Ti4CuAgAl6 (C2/m) by MACE-MPA-0 (machine-learned potential) (remark: without LO-TO splitting) => maximum zone-center phonon frequency (no LO-TO splitting) 306 cm⁻¹
Ti₃C (Immm) by MACE-MPA-0 (machine-learned potential) => E_f -0.46 eV atom⁻¹
In2Ga3N3Sb2 (R3m) by DFT (r2SCAN) (remark: doubtful) => average DOS within approximately ±0.2 eV of the Fermi level 0.154 states/eV per atom
AgInTe₂O₈ (C2/m), constrained to the AgInSe₂O₈ lattice by HSE03 => calculated Eg 1.52 eV
L21 Co₂FeAl, -2.4% uniaxial strain parallel to [001] by MVS => average DOS within approximately ±0.2 eV of the Fermi level 0.496 states/eV per atom, ⟨vF⟩ 4.393 10⁵ m/s, DOS spin polarization near EF -32.88 %, maximum spin magnetic moment on a single atom 2.977 Bohr magnetons; vs measured: CoFe0.5Al0.5 (Pm-3m): ordered moment 2.68 μB (film, 10 nm, for Fe, 300 K, XMCD sum rules)
CuAlO2 (Pna21) by DFT (PBEsol) => density ρ 4.667 g/cc, mean distance to the closest neighbouring atom 1.818 Å, unit cell dimension a 5.212 Å, b 6.319 Å, lattice constant c 5.295 Å, average Al-site bond length (4 nearest neighbors) 1.777 Å; vs measured: CuAlO2 (delafossite, R-3m): density 5.06 g/cm³
La2ScCu (P4mm) by vdW-DF => ⟨vF⟩ 2.509 10⁵ m/s
YB (R3̄m) by HSE03 => average DOS within approximately ±0.2 eV of the Fermi level 0.701 states/eV per atom, ⟨vF⟩ 3.617 10⁵ m/s
HfZn₃ (I4/mmm) by DFT (r2SCAN) => average DOS within approximately ±0.4 eV of the Fermi level 0.294 states/eV per atom, Γ-point frequency of the computational cell's topmost phonon branch 214.0 cm⁻¹
Ni₂In₂Sb (P3̄m1) by DFT (r2SCAN) => minimum optical phonon frequency ω_min at the Γ point (imaginary modes negative) 81.81 cm⁻¹
Pd₂Te (P6₃/mmc) by DFT (PBEsol) => average DOS within approximately ±0.2 eV of the Fermi level 0.571 states/eV per atom
BaLiCuSi (R3m) by vdW-DF => calculated Eg 0.00 eV
Ba₄Pd₄Te₃Se (Imm2), +3% (010) biaxial strain, out-of-plane dimension fixed by PET-OMat-S (machine-learned potential) => strain energy per atom 21.77 meV atom⁻¹, average in-plane stress (tensile positive) 3.684 GPa
CsScSeTe (R3m) by PET-MAD-S 1.6 (machine-learned potential) => E_f -1.65 eV atom⁻¹
Na₂H₂S (C2/c) by DFT (PBEsol) => static εr 8.3
TaNbRu₃Co₃ (P4mm) by DFT (r2SCAN) => electron-phonon resistivity at 300 K 25.8 μΩ·cm
LiS₈ (P1̄), under 4.5 GPa pressure by DFT-LDA => V/N 17.1 A^3/atom
Nb₇V (I4/mmm) by PET-MAD-S 1.6 (machine-learned potential) => B0 118 GPa
Mg₃BN₃ (P6₃/m) by DFT-LDA => V/N 9.8 A^3/atom; vs measured: Mg3BN3 (P63/mmc): volume 12.46 Å³/atom (diffraction)
ScOF (F4̄3m) by DFT (PBEsol) => minimum optical phonon frequency ω_min at the Γ point (imaginary modes negative) 262.9 cm⁻¹, mean κ_lat (T = 300 K) 6.696 W/(m·K), mean κ_lat of the monoisotopic crystal at T = 300 K 6.696 W/(m·K)
Ba2Pd3P (Pmm2) by DFT-LDA (remark: doubtful: it includes the strain energy of another functional's geometry) => E_f -0.66 eV atom⁻¹
K3BiTe4 (I-43m) by DFT (r2SCAN) => E_f -0.76 eV atom⁻¹
PtAu5 (Cmmm), -1.2% biaxial strain in the (100) plane by rMS-RPBEl => calculated Eg 0.00 eV
SrAuAl3 (I4mm) by DFT (PBEsol) (remark: doubtful) => c-axis Drude plasma frequency 5.295 eV
WMoSn (I4/mmm) by WC => average DOS within approximately ±0.2 eV of the Fermi level 0.352 states/eV per atom
CaMg₅As₄ (P3̄m1), -4.5% biaxial strain parallel to (101̄0) by hybrid DFT (HSE06) => minimum optical phonon frequency ω_min at the Γ point (imaginary modes negative) 71.82 cm⁻¹
PbSiGe₂ (C2/m) by DFT (PBEsol) (remark: without LO-TO splitting) => maximum zone-center phonon frequency (no LO-TO splitting) 367 cm⁻¹
scheelite-type ScVO₄ by DFT (PBEsol) => calculated Eg 2.40 eV; vs measured: ScVO4 (I41/amd): optical gap 3.49 eV (77 K, lowest band of the luminescence excitation spectrum)
ScPtPdIn (F4̄3m) by SCAN => V/N 17.1 A^3/atom
Pb₄CdTe₅ (R3̄m) by B1WC => calculated smallest valence-to-conduction band gap at the same k-point 1.231 eV
Ge₄S₇Te (Pm) by r2SCAN+D3(BJ) => E_f -0.28 eV atom⁻¹
Ga3NPSb (P3m1), at 2 GPa by mBEEF => V/N 19.3 A^3/atom